Simulation summary

Calculations on Na2Li2RhO4 in C2/m with HSE06 yield a computed least direct gap of 1.73 eV.
With HSE06, we obtain for Y₇O₆F₉ in C2 a computed least direct gap of 6.66 eV and a computed band gap with spin-orbit coupling of 6.60 eV.
Calculations on Sr₂Eu(PO₄)₂ in R3̄m with HSE06 yield a computed least direct gap of 3.42 eV.
With HSE06, we obtain for LiInVCl₆ in P3̄1c a computed least direct gap of 2.98 eV.
Calculations on C₉H₂₄CoNP₂S in P1̄ with HSE06 yield a computed least direct gap of 4.17 eV and a computed band gap with spin-orbit coupling of 4.10 eV.
With HSE06, we obtain for LiCu₂O₂ in Pnma a computed least direct gap of 2.56 eV.
Calculations on RbNaMgBr₄ in P2₁/m with HSE06 yield a computed least direct gap of 5.24 eV and a computed band gap with spin-orbit coupling of 5.16 eV.
Calculations on trimanganese bis(orthophosphate) in P2₁/c with HSE06 yield a computed least direct gap of 4.89 eV.
With HSE06, we obtain for Y2(CN2)3 in C2/m a computed least direct gap of 3.78 eV and a computed band gap with spin-orbit coupling of 3.57 eV.
With r2SCAN, we obtain for Rb3ZnB5O10 in P21/c a computed least direct gap of 4.89 eV.
Calculations on CsZnGaF₆ in Imma with HSE06 yield a computed least direct gap of 6.50 eV and a computed band gap with spin-orbit coupling of 6.50 eV.
With HSE06, we obtain for NaUO₂(BO₃) in Pbcm a computed least direct gap of 3.92 eV, a computed band gap with spin-orbit coupling of 3.76 eV and a computed least direct gap with spin-orbit coupling of 3.76 eV.
With HSE06, we obtain for C₁₈H₄₈Ge₅ in R3 a computed least direct gap of 5.72 eV and a computed band gap with spin-orbit coupling of 5.58 eV.
Calculations on lead(II) zirconate in Cm with HSE06 yield a computed least direct gap of 3.66 eV, a computed band gap with spin-orbit coupling of 3.41 eV and a computed least direct gap with spin-orbit coupling of 3.41 eV.
With HSE06, we obtain for SrInIO6 in P-31c a computed least direct gap of 4.25 eV, a computed band gap with spin-orbit coupling of 4.19 eV and a computed least direct gap with spin-orbit coupling of 4.25 eV.
Calculations on CaTiSn(PO₄)₃ in R3c with r²SCAN+U yield a computed least direct gap of 1.62 eV and a computed band gap with spin-orbit coupling of 1.62 eV.
With r2SCAN, we obtain for K₃InW₂O₉ in P3̄m1 a computed least direct gap of 2.79 eV and a computed band gap with spin-orbit coupling of 2.56 eV.
With HSE06, we obtain for nickel(II) metavanadate in C2/m a computed least direct gap of 3.71 eV.
Calculations on LaBi₃Te₆ in P2₁/m with HSE06 yield a computed least direct gap of 1.13 eV, a computed band gap with spin-orbit coupling of 0.21 eV and a computed least direct gap with spin-orbit coupling of 0.39 eV.
In the lab, LiNbO3 (R3c) shows a smallest direct gap of 4.12 eV (optical absorption). In the lab, LiNbO3 (ferroelectric, congruent, R3c) shows an optical gap of 3.94 eV (UV-VIS absorption). With HSE06, we obtain for lithium metaniobate in Amm2 a computed least direct gap of 3.96 eV and a computed band gap with spin-orbit coupling of 3.49 eV.
With HSE06, we obtain for Na₃Ce₂PrS₆ in C2/m (remark: 4f levels left out) a computed least direct gap of 2.87 eV.
Calculations on Sr₄TeSe₃ in P2/c with r²SCAN+rVV10 yield a computed least direct gap of 2.35 eV and a computed band gap with spin-orbit coupling of 2.18 eV.
Calculations on RbLi2AcBr6 in R-3 with HSE06 yield a computed least direct gap of 5.78 eV, a computed band gap with spin-orbit coupling of 5.59 eV and a computed least direct gap with spin-orbit coupling of 5.59 eV.
Calculations on InGeF₃ in P2₁ with r²SCAN+rVV10 yield a computed least direct gap of 2.58 eV.
Calculations on Pr₂NpO₆ in Pnnm with HSE06 (remark: 4f levels left out) yield a computed least direct gap of 4.13 eV.
Calculations on Tl₂BaBe₂F₈ in R3̄m with HSE06 yield a computed least direct gap of 6.22 eV, a computed band gap with spin-orbit coupling of 5.80 eV and a computed least direct gap with spin-orbit coupling of 5.92 eV.
Calculations on Bi₂SeCl₂ in C2/m with HSE06 yield a computed least direct gap of 1.26 eV, a computed band gap with spin-orbit coupling of 0.05 eV and a computed least direct gap with spin-orbit coupling of 0.21 eV.
Calculations on magnesium ultraphosphate in P2₁/c with HSE06 yield a computed least direct gap of 7.32 eV and a computed band gap with spin-orbit coupling of 7.30 eV.
Calculations on MnInBr₂F in P4/mmm with HSE06 yield a computed least direct gap of 1.72 eV.
Calculations on Li₃CoH₆ in C2/m with HSE06 yield a computed least direct gap of 4.96 eV and a computed band gap with spin-orbit coupling of 4.48 eV.
Calculations on SrAu₂SiSe₄ in I222 with HSE06 yield a computed least direct gap of 1.73 eV, a computed band gap with spin-orbit coupling of 1.30 eV and a computed least direct gap with spin-orbit coupling of 1.69 eV.
With HSE06, we obtain for Na₂Li₂PdO₄ in C2/m a computed least direct gap of 2.76 eV and a computed band gap with spin-orbit coupling of 2.61 eV.